Simulation summary

crystal, symmetry, case, experimental value, theory, remark, result
Mg3PbZn2S6, P1, on the lattice of Mg3HgZn2S6, -, r2SCAN meta-GGA, -, harmonic average of the effective mass of holes over crystal directions 1.005 m_e
orthorhombic CsPbBr3, Pnma, -, hole mass = 0.26 m_e (angle-resolved photoelectron spectroscopy), DFT (PBEsol), -, harmonic average of the effective mass of holes over crystal directions 1.432 m_e
C₂H₇NS, Cc, -, -, TASK, -, harmonic average of the effective mass of holes over crystal directions 1.566 m_e
GeS₂, I-42d, -, -, DFT (PBEsol), -, harmonic average of the effective mass of holes over crystal directions 0.571 m_e
GaAl₄B₃As₈, Cm, -, -, DFT (PBEsol), -, harmonic average of the effective mass of holes over crystal directions 0.196 m_e
Hg₃Ga₂O₆, R-3c, -, -, TASK, doubtful, harmonic average of the effective mass of holes over crystal directions 4.768 m_e
LaBiH₂I₄, C2/m, -, -, SOGGA, -, harmonic average of the effective mass of holes over crystal directions 0.939 m_e
NaF₅, I4₁/amd, -, -, HLE17, doubtful, harmonic average of the effective mass of holes over crystal directions 0.635 m_e
Sc2SbPO6, R3m, -, -, DFT (PBEsol), -, harmonic average of the effective mass of holes over crystal directions 4.478 m_e; isotropic shear modulus μ (Hill approximation) 28.70 GPa; VRH-averaged elastic modulus E 77.80 GPa; ν_H 0.356; polycrystalline longitudinal sound velocity 5.724 km/s
WOBr₄, I4, -1.5% (001) biaxial strain, -, r²SCAN+rVV10, -, harmonic average of the effective mass of holes over crystal directions 0.773 m_e; strain energy 1.446 meV per atom; direction-averaged in-plane stress σ_ip (positive for tension) -0.525 GPa
MgCd₃Te₄, I-42m, -1.5% (110) biaxial strain, -, r2SCAN meta-GGA, -, harmonic average of the effective mass of holes over crystal directions 0.304 m_e; strain energy 3.381 meV per atom; direction-averaged in-plane stress σ_ip (positive for tension) -0.956 GPa
CuC₂N₃, Cmcm, -, -, r²SCAN+D3(BJ), doubtful, harmonic average of the effective mass of holes over crystal directions 1.006 m_e
YCuS₂, C2/m, lattice parameters set to YCuSe₂ values, -, r2SCAN meta-GGA, -, harmonic average of the effective mass of holes over crystal directions 0.802 m_e; isotropic shear modulus μ (Hill approximation) 29.65 GPa; VRH-averaged elastic modulus E 69.83 GPa; ν_H 0.177; polycrystalline longitudinal sound velocity 4.415 km/s
C₄H₈Cl₂N₈Zn, P2₁/c, -, -, rVV10, -, harmonic average of the effective mass of holes over crystal directions 5.948 m_e
K2CdSnI6, R3, -2% biaxial strain in the (0001) plane, -, MGGAC, -, harmonic average of the effective mass of holes over crystal directions 0.795 m_e
C₆H₁₂N₂PdS₄, P-1, -3% (100) biaxial strain, -, r²SCAN+D3(BJ), -, harmonic average of the effective mass of holes over crystal directions 2.509 m_e; strain energy 1.200 meV per atom; direction-averaged in-plane stress σ_ip (positive for tension) -0.454 GPa